Calculated properties

[r²SCAN] LiCrVO5 [Pmn21]: largest spin moment on one atom = 1.900 μB
[PBE] MnAsP4 [Pna21]: largest spin moment on one atom = 0.000 μB
[rev-vdW-DF2] MnNiP₂S₆ [C2, monoclinic], -1.2% biaxial strain in the (001) plane: largest spin moment on one atom = 4.034 μB, energy relative to the unstrained cell = 2.873 meV/atom, mean in-plane stress, positive in tension = -1.934 GPa
[PBEsol] manganese tin titanium oxide (MnSnTi₂O₆) [R3, rhombohedral], on the lattice of MnCoTi2O6: largest spin moment on one atom = 4.188 μB
[PBE] copper scandium gallium oxide (Cu₂Sc₃GaO₈) [R3̄m, rhombohedral], +3% biaxial strain in the (11-20) plane: largest spin moment on one atom = 0.589 μB, energy relative to the unstrained cell = 12.05 meV/atom, mean in-plane stress, positive in tension = 5.415 GPa
[r²SCAN] lead iron molybdenum oxide (Pb₂FeMoO₆) [C2/m, monoclinic]: largest spin moment on one atom = 3.990 μB
[PBEsol] cobalt(II) bromide (CoBr₂), free-standing 2D crystal, +1.5% biaxial strain in its plane: largest spin moment on one atom = 2.413 μB, energy relative to the unstrained cell = 2.087 meV/atom, mean in-plane stress, positive in tension = 0.655 N/m
[rSCAN] sodium manganese indium telluride (NaMn₂InTe₄) [I4̄2m, tetragonal]: largest spin moment on one atom = 4.310 μB
[PBEsol+U] BaSrNiWO6 [F-43m], +0.8% uniaxial strain along [001]: largest spin moment on one atom = 1.716 μB
[rVV10] nickel iodide (NiI₂) [C2/m, monoclinic], -2.4% uniaxial strain along [100], other dimensions held: largest spin moment on one atom = 1.242 μB, energy relative to the unstrained cell = 3.995 meV/atom, uniaxial stress, positive in tension = -1.847 GPa [lab value: unstrained NiI2 (C2/m): ordered moment 1.6 μB (for Ni, 4.2 K)]
[LDA] zinc nickel oxide (Zn₂NiO₃) [P3̄m1, trigonal]: largest spin moment on one atom = 1.495 μB
[PBEsol] lacunar spinel Mo₄AlS₈ [F4̄3m, cubic], -0.75% biaxial strain in the (001) plane: largest spin moment on one atom = 0.077 μB, energy relative to the unstrained cell = 1.236 meV/atom, mean in-plane stress, positive in tension = -1.310 GPa
[PBE] lithium nickel tungsten oxide (Li₂NiW₂O₈) [P1̄, triclinic], +2% biaxial strain in the (010) plane, other dimensions held: largest spin moment on one atom = 1.584 μB, energy relative to the unstrained cell = 6.098 meV/atom, mean in-plane stress, positive in tension = 4.891 GPa [lab value: unstrained Li2NiW2O8 (triclinic, P-1): ordered moment 1.8 μB (for Ni, 1.5 K, neutron powder diffraction)]
[r²SCAN] MnV2O6 [C2/m]: largest spin moment on one atom = 4.343 μB
[r²SCAN] Cs2Fe4GeO9 [C2]: largest spin moment on one atom = 3.900 μB
[PBE+U] Li₂MnSbO₄ [Pmn2₁, orthorhombic]: largest spin moment on one atom = 4.510 μB
[r²SCAN] praseodymium(III) oxide (Pr₂O₃) [P3̄m1, trigonal]: largest spin moment on one atom = 1.849 μB
[WC] MnSe₂O₆ [P2₁/c, monoclinic], +3% uniaxial strain along [001], other dimensions held: largest spin moment on one atom = 2.623 μB
[LDA (VWN)] CaCu5-type YNi₅ (remark: doubtful: the smearing may have much effect on the result): largest spin moment on one atom = 0.000 μB
[LDA] CoAl2O4 [Fd-3m], on the lattice of CoNi2O4: largest spin moment on one atom = 2.498 μB [lab value: unstrained CoAl2O4 (spinel, Fd-3m): ordered moment 2.4 μB (powder, for Co, 1.6 K, zero-field 59Co NMR with measured hyperfine coupling)]
[PBE+U] barium strontium vanadium oxide (Ba₂SrV₆O₁₅) [C2, monoclinic]: largest spin moment on one atom = 1.000 μB
[r2SCAN+rVV10] EuFe₂PAs [I4mm, tetragonal], -2.4% uniaxial strain along [100]: largest spin moment on one atom = 6.443 μB
[r²SCAN] V₃CoP₄O₁₆ [Pm, monoclinic]: largest spin moment on one atom = 1.840 μB
[PBE+U] Fe₅O₂F₈ [P2₁, monoclinic]: largest spin moment on one atom = 4.320 μB